First-principles data

| crystal | symmetry | case | functional | remark | result | lab value |
|---|---|---|---|---|---|---|
| CuFe | P-6m2 | -3% biaxial strain in the (10-10) plane, other dimensions held | r²SCAN | - | density of electronic states g(E) within roughly 0.2 eV on either side of the Fermi level 0.576 states/eV per atom; average electron speed at the Fermi level 4.582 10⁵ m/s; spin polarisation near the Fermi level -48.88 %; largest local magnetic moment (spin contribution) 2.747 μ_B; strain energy per atom 26.57 meV per atom; average in-plane normal stress (+ tensile, − compressive) -12.40 GPa | unstrained Fe0.5Cu0.5 (alloy, Fm-3m): ordered moment = 2.35 μB (for Fe, low-temperature saturation magnetization) |
| CdSnSe2 (cadmium tin selenide) | P4mm, #99 | using the CdSnS2 cell parameters | LDA | - | density of electronic states g(E) within roughly 0.2 eV on either side of the Fermi level 0.330 states/eV per atom | - |
| AgGaOS | P3m1 | - | PW91 | - | density of electronic states g(E) within roughly 0.2 eV on either side of the Fermi level 0.390 states/eV per atom | - |
| Ba2TaRuO6 | P4/mmm | - | rSCAN | - | density of electronic states g(E) within roughly 0.2 eV on either side of the Fermi level 0.204 states/eV per atom; spin polarisation near the Fermi level -74.60 %; largest local magnetic moment (spin contribution) 0.835 μ_B | - |
| NbP | Fm-3m | - | r²SCAN | - | density of electronic states g(E) within roughly 0.2 eV on either side of the Fermi level 0.669 states/eV per atom | - |
| Zn3PBi | Pmm2, #25 | +1.6% (001) biaxial strain | PBE | - | density of electronic states g(E) within roughly 0.2 eV on either side of the Fermi level 0.244 states/eV per atom; average in-plane normal stress (+ tensile, − compressive) 0.881 GPa | - |
| TiCu intermetallic | P-6m2, #187 | at 5 GPa | PBEsol | - | density of electronic states g(E) within roughly 0.2 eV on either side of the Fermi level 1.001 states/eV per atom; average electron speed at the Fermi level 3.080 10⁵ m/s | - |
| simple cubic Ge | Pm-3m, #221 | - | vdW-DF | - | density of electronic states g(E) within roughly 0.2 eV on either side of the Fermi level 0.548 states/eV per atom; average electron speed at the Fermi level 13.12 10⁵ m/s | - |
| TiMoSeTe3 | P3m1 | -4.5% uniaxial strain along [11-20], other dimensions held | vdW-DF-cx | doubtful | density of electronic states g(E) within roughly 0.2 eV on either side of the Fermi level 0.352 states/eV per atom | - |
| Ag3In intermetallic | P-3m1, #164 | - | LDA | doubtful | density of electronic states g(E) within roughly 0.2 eV on either side of the Fermi level 0.271 states/eV per atom; average electron speed at the Fermi level 11.67 10⁵ m/s | - |
| GeGa2Se2Te2 | R-3m, #166 | - | rVV10 | - | density of electronic states g(E) within roughly 0.2 eV on either side of the Fermi level 0.501 states/eV per atom | - |
| Mn3CoB4 (manganese cobalt boride) | Pm, #6 | - | WC | - | density of electronic states g(E) within roughly 0.2 eV on either side of the Fermi level 0.484 states/eV per atom; spin polarisation near the Fermi level -29.71 %; largest local magnetic moment (spin contribution) 1.911 μ_B | - |
| cubic Heusler Mn3Ga | - | +1% (001) biaxial strain | PBE | not the ground state; doubtful | density of electronic states g(E) within roughly 0.2 eV on either side of the Fermi level 1.051 states/eV per atom; spin polarisation near the Fermi level -27.36 % | - |
| RhAl3Cu2 intermetallic | P4mm, #99 | at 1.5 GPa | PBE | - | density of electronic states g(E) within roughly 0.2 eV on either side of the Fermi level 0.360 states/eV per atom | - |
| CdGe2SnTe5 | P3m1 | on the lattice of ZnGe2SnTe5 | rev-vdW-DF2 | - | density of electronic states g(E) within roughly 0.2 eV on either side of the Fermi level 0.572 states/eV per atom | - |
| PbTiSe3 (lead titanium selenide) | R3m, #160 | - | LDA | - | density of electronic states g(E) within roughly 0.2 eV on either side of the Fermi level 0.344 states/eV per atom | - |